H2K2SSe (Pm) by r²SCAN+rVV10 => average volume per atom 24 Å³ per atom
HgS3Zn2 (Cmc2_1) by HSE06+D3 => average volume per atom 21 Å³ per atom
InNbO4 (P2/c) by r²SCANh => average volume per atom 12 Å³ per atom; vs experimental value: volume = 11.96 Å³/atom (diffraction)
Na3CuO2 (Ibam) by r2SCAN => average volume per atom 13 Å³ per atom
GeK2MgTe4 (I-42m) by r²SCAN+rVV10 => average volume per atom 33 Å³ per atom
ordered ZnGe0.5Si0.5P2 (I-4) by r²SCAN+rVV10 => average volume per atom 19 Å³ per atom
Sc5NSe5 (C2/m) by PBEsol => average volume per atom 20 Å³ per atom
Pd3S (Cmcm) by r2SCAN => average volume per atom 16 Å³ per atom
delta-tantalum mononitride by r²SCAN+rVV10 => average volume per atom 11 Å³ per atom; vs experimental value: TaN (P6/mmm): volume = 11.31 Å³/atom (diffraction)
Cu3S3Sc (P6_3/mmc) by r2SCAN => average volume per atom 17 Å³ per atom
F6KNaRbTl (P2_1) by r2SCAN => average volume per atom 18 Å³ per atom
Ca6Cu23 (Fm-3m) by r2SCAN => average volume per atom 15 Å³ per atom
Cd2MgTe3 (Cmc2_1) by r²SCAN+rVV10 => average volume per atom 34 Å³ per atom
Al2BiTe4 (P4/nnc) by r²SCAN+rVV10 => average volume per atom 33 Å³ per atom
ScGe2 (scandium digermanide) (Fddd) by r2SCAN => average volume per atom 18 Å³ per atom
Be4KP3 (R-3m) by r2SCAN => average volume per atom 16 Å³ per atom